Simulation summary

| compound | symmetry | case | theory | remark | result | measured |
|---|---|---|---|---|---|---|
| tetragonal hafnia | - | +4.5% shear deformation between [100] and [001] | PET-OMAD-S (machine-learned potential) | without LO-TO splitting | maximum zone-center phonon frequency (no LO-TO splitting) 660 cm^-1 | unstrained HfO2 (P21/c): highest zone-centre phonon 773 cm⁻¹ (Raman scattering) |
| Ga1 In3 S1 Se3 | P3m1 | biaxial ε_∥ = +1.5%, (0001) plane | PBE+D3(BJ) | - | theoretical energy gap 0.2 eV | - |
| La2Co17C3 | R-3m | - | PBE | - | largest atomic spin magnetic moment 1.750 μ_B | - |
| barium aluminum titanium oxide BaAl2TiO6 | I-42m | - | PBEsol | - | average volume per atom 11 A^3/atom | - |
| tin titanium carbide SnTiC2 | R-3m | - | PBEsol | - | cell parameter a 3.214 angstrom; c-axis lattice parameter 15.55 angstrom; D_calc 6.825 g/cc; mean nearest-neighbour distance 2.238 angstrom; shortest bond length from C to its first coordination sphere 2.211 angstrom; longest center-to-vertex distance in the C coordination polyhedron 2.318 angstrom | - |
| Br3 Cl3 Cs3 K1 Rb2 | Cmm2 | biaxial ε_∥ = +3.6%, (010) plane | PET-OMat-S (machine-learned potential) | - | total energy per atom referenced to zero strain 6.163 meV per atom; average in-plane stress (σ_xx + σ_yy)/2 (tensile > 0) 0.692 GPa | - |
| magnesium rhenium oxide MgRe4O8 | R-3m | - | PBE | - | theoretical energy gap 0.0 eV | - |
| lanthanum scandium tantalum oxide LaScTa2O8 | Cm | uniaxial strain ∥ [100]: +2% | PBEsol | - | average volume per atom 13 A^3/atom | - |
| thallium indium phosphide TlIn2P3 | I-4m2 | - | PET-OMat-S (machine-learned potential) | - | incompressibility 54 GPa | - |
| monoclinic lanthanum tantalate | - | uniaxial strain ∥ [100]: -1.5% | PBEsol | - | average volume per atom 13 A^3/atom | unstrained LaTaO4 (P21/c): volume 13.59 Å³/atom (diffraction) |
| 2H-gallium(III) phosphide | - | - | HSE06+D3(BJ) | - | theoretical E_g^dir 2.105 eV | GaP (P63mc): band gap 2.19 eV (nanostructure, film, 10 K, photoluminescence excitation) |
| C1 N1 Ti1 W1 | P-3m1 | biaxial ε_∥ = +1.5%, (0001) plane | PBE | - | DOS at the Fermi level 0.654 states/eV per atom | - |